{"compound": "Cs3RbTlAl3S8", "space_group": "Cc, monoclinic", "method": "HSE06 hybrid DFT", "theoretical minimum direct band gap [eV]": 2.76, "theoretical Eg^SOC [eV]": 2.75}
{"compound": "GaAl3O6", "space_group": "Pmma, orthorhombic", "expt.": "GaAl3O6 (alloy, R-3c): band gap 7.88 eV (film, XPS energy-loss onset)", "method": "HSE06 hybrid DFT", "theoretical minimum direct band gap [eV]": 5.13, "ρ [g/cc]": 4.26, "decomposition energy (negative if stable) [meV atom⁻¹]": 35}
{"compound": "PbTi2O5", "space_group": "Pmmn, orthorhombic", "method": "r²SCANh", "theoretical minimum direct band gap [eV]": 3.79, "theoretical Eg^SOC [eV]": 3.56, "ρ [g/cc]": 5.81, "decomposition energy (negative if stable) [meV atom⁻¹]": 40}
{"compound": "BeIn2O4", "space_group": "Pnma, orthorhombic", "method": "HSE06 hybrid DFT", "theoretical minimum direct band gap [eV]": 3.57, "theoretical Eg^SOC [eV]": 3.57}
{"compound": "Ba3PdHf2O9", "space_group": "P-3m1, trigonal", "method": "r²SCANh", "theoretical minimum direct band gap [eV]": 3.16, "theoretical Eg^SOC [eV]": 3.11, "ρ [g/cc]": 8.16, "decomposition energy (negative if stable) [meV atom⁻¹]": 10}
{"compound": "Tb2GaAlO6", "space_group": "P21/c, monoclinic", "method": "HSE06 hybrid DFT", "remark": "4f levels left out", "theoretical minimum direct band gap [eV]": 6.87}
{"compound": "TiV2MoO10", "space_group": "P21", "method": "r²SCANh", "theoretical minimum direct band gap [eV]": 3.18, "ρ [g/cc]": 3.16, "decomposition energy (negative if stable) [meV atom⁻¹]": 9}
{"compound": "Cs2Sr2TiNb2O10", "space_group": "Fmm2, orthorhombic", "method": "r2SCAN meta-GGA", "theoretical minimum direct band gap [eV]": 2.74}
{"compound": "AcZrO2N", "space_group": "Pnma, orthorhombic", "method": "r2SCAN meta-GGA", "theoretical minimum direct band gap [eV]": 1.75}
{"compound": "La4O4SeS2", "space_group": "Amm2, orthorhombic", "method": "r²SCAN+rVV10", "theoretical minimum direct band gap [eV]": 2.51}
{"compound": "YGa6Sb3Se6", "space_group": "P63mc", "method": "HSE06 hybrid DFT", "theoretical minimum direct band gap [eV]": 1.61}
{"compound": "SnSi9", "space_group": "P2/c, monoclinic", "method": "HSE06 hybrid DFT", "theoretical minimum direct band gap [eV]": 0.94, "theoretical Eg^SOC [eV]": 0.90}
{"compound": "Cd8Be3O11", "space_group": "Cc, monoclinic", "method": "HSE06 hybrid DFT", "theoretical minimum direct band gap [eV]": 1.98}
{"compound": "Y3CuSiSe7", "space_group": "P63, hexagonal", "expt.": "density 5.565 g/cm³ (hexagonal, calculated from X-ray cell)", "method": "HSE06 hybrid DFT", "theoretical minimum direct band gap [eV]": 2.63, "ρ [g/cc]": 5.49, "decomposition energy (negative if stable) [meV atom⁻¹]": 2}
{"compound": "CsTlTe2", "space_group": "C2/c, monoclinic", "method": "HSE06 hybrid DFT", "theoretical minimum direct band gap [eV]": 1.40}
{"compound": "La4Ga2AsN5", "space_group": "C2/c, monoclinic", "method": "HSE06 hybrid DFT", "theoretical minimum direct band gap [eV]": 1.96, "theoretical Eg^SOC [eV]": 1.49}